Calculated properties

Calculations on the (001) surface of Sc3As2Se (space group Immm) (11.5 Å film) with DFT-r2SCAN yield an electronic density of states near the Fermi level (within about 0.2 eV) of 0.491 states/eV per atom.
With DFT-PBEsol, we obtain for the (010) Rh2Si surface (space group #62) (7.8 Å film) an E_surf of 2.37 J m⁻².
Experimentally, undoped V2O5 (Pmmn) has a band gap of 2.35 eV. With DSH, we obtain for the point defect Li_V in α-vanadium(V) oxide (space group #59) (1 in 8) a calculated maximum gap around the Fermi energy of 4.538 eV, a calculated energy gap between occupied and unoccupied states of 4.538 eV, a total spin moment per cell of 2 μB and a highest spin magnetic moment among all atomic sites of 0.975 μB.
With DFT (LDA), we obtain for the (100) AsCaMgSbSr surface (space group #36) (9.0 Å film) (remark: doubtful: it includes the strain energy of another functional's geometry) an E_surf of 0.98 J m⁻².
With DFT-PBEsol, we obtain for the (001) surface of Ni8Te (space group I4/mmm) (5.4 Å film) an E_surf of 2.02 J m⁻².
Calculations on molybdenum ditelluride (MoTe2) (space group #187) with DFT (LDA) yield a hole effective mass (harmonic mean over directions) of 2.740 m0.
With r²SCAN+D3(BJ)-ATM, we obtain for Ba substituting for La (7-fold site) in La2SiO5 (space group P21/c) (1 in 8) a total spin moment per cell of 1 μB and a highest spin magnetic moment among all atomic sites of 0.690 μB.
Experiment gives HfTe3 (P21/m) a = 5.88, b = 3.9, c = 10.063 Å (monoclinic ZrSe3-type, 295 K, powder XRD, on the paper's own axes). With r²SCAN+rVV10, we obtain for hafnium tritelluride (HfTe3) (space group #11) an a-axis lattice constant of 5.898 Å, a length of lattice vector b of 3.900 Å and a cell parameter along the c axis of 10.18 Å.